First-principles data

compound; symmetry; system; expt.; method; remark; result
delafossite CuRhO₂; -; -; volume = 11.71 Å³/atom (diffraction); DFT (PBE); -; V/N 12.2 Å³ per atom
rhombohedral SnGeSSe; R3m; +1.5% biaxial strain in the (0001) plane; -; PET-OMat-S (machine-learned potential); -; "ΔE vs. the undeformed cell 2.004 meV per atom; mean biaxial stress (tension positive) 0.912 GPa"
C54-TiSi₂; -; +1.5% uniaxial strain along [010]; unstrained TiSi2 (Fddd): plasma energy = 4.2 eV (optical); DFT (r2SCAN); -; "D(E) averaged from about 0.2 eV below to about 0.2 eV above EF 0.342 states/eV per atom; direction-averaged ωp 5.339 eV; direction-averaged ρλ 12.15 10⁻¹⁶ Ω m²"
tetragonal Ga₂PN; P4̄m2; -; -; SCAN; doubtful: it includes the strain energy of another functional's geometry; formation energy referenced to the F4̄3m phases of GaP and GaN 256.1 meV per atom